DFT results

Compound; Symmetry; Theory; Result; experiment
cubic copper(I) tetracyanoborate (CuBC4N4); P-43m; HSE06 hybrid DFT; computed least direct gap 5.00 eV; -
rhombohedral Zn2Ga2O5; R3m; the study of doping limits (r²SCAN, against HSE06's band edges); "n-type doping limit below the conduction-band bottom -0.03 eV; p-type doping limit above the valence-band top 1.98 eV"; -
orthorhombic Ce3Zr5O16; C222; the study of doping limits (r²SCAN, against HSE06's band edges); "n-type doping limit below the conduction-band bottom -0.61 eV; p-type doping limit above the valence-band top 1.74 eV"; -
alpha-zirconium; -; r2SCAN meta-GGA; volume 23.5 Å³/atom; volume 23.28 Å³/atom (diffraction)